First-principles data

cubic InAs [Pa-3, No. 205]; GGA-PBEsol; cell volume per atom 26 Å³/atom [lab value: InAs (F-43m): volume 27.79 Å³/atom (diffraction)]